[HSEsol] La3TaO7 (C2221): calculated smallest direct gap = 5.436 eV [observed: La3TaO7 (orthorhombic weberite, Cmcm): band gap = 4.6 eV]
[DD-r2SCANH] chalcopyrite silver gallium telluride, +3% biaxial strain in the (110) plane, other dimensions held: calculated smallest direct gap = 1.066 eV [observed: unstrained AgGaTe2 (I-42d): band gap = 1.32 eV]
[QSGW] ZrSnO4 (Cmmm): calculated smallest direct gap = 5.160 eV
[M06-SX] MgZn2O3 (I-4m2), at 10 GPa: calculated smallest direct gap = 3.689 eV [observed: MgZn2O3 (alloy, P63mc): band gap = 3.99 eV (film, optical transmission)]
[HSE06] Cs2LiAlCl6 (Fm-3m), at 0.5 GPa: calculated smallest direct gap = 5.336 eV
[r²SCAN] ordered Ga0.5Al0.5As0.5Sb0.5 (No. 25), -2.4% biaxial strain in the (001) plane: calculated smallest direct gap = 0.702 eV
[r²SCAN] Ga2AlAs3 (No. 119), on the lattice of Ga2AlP3: calculated smallest direct gap = 1.794 eV
[LDA] BeZn4S4Te (R3m) (remark: doubtful: the gap is so narrow that the bands may be crossed or inverted): calculated smallest direct gap = 0.103 eV
[RS-DDH] Ba2CaPbSe4 (No. 10): calculated smallest direct gap = 3.147 eV
[LDA] calcium oxide (CaO) (No. 194), +0.75% biaxial strain in the (0001) plane: calculated smallest direct gap = 3.287 eV [observed: unstrained CaO (phase not stated): smallest direct gap = 6.88 eV (2 K, at X)]
[HSE06] B2PAs (No. 115), at 12 GPa: calculated smallest direct gap = 1.923 eV
[GGA-PBEsol] Cs3FCl2 (No. 164): calculated smallest direct gap = 5.018 eV
[HSE06+D3] oxygen (O) (No. 63): calculated smallest direct gap = 2.275 eV
[LDA] Hf2SnSSe5 (No. 156), +2.4% uniaxial strain along [11-20]: calculated smallest direct gap = 0.938 eV
[DD-RSH-CAM] YInGa2N4 (I-4), -3.6% biaxial strain in the (001) plane: calculated smallest direct gap = 3.043 eV
[sX-LDA] CuIn2PSe2 (I-4m2): calculated smallest direct gap = 0.905 eV, hole mass (harmonic mean over directions) = 0.219 m_e